Within CHGNet 0.3.0 (machine-learned potential), CaF2-type cobalt disilicide (under biaxial strain of -1% in the (111) plane) is found to have a volume of 13 Å³/atom. Experiment gives unstrained CoSi2 (Fm-3m) a volume of 12.87 Å³/atom (diffraction).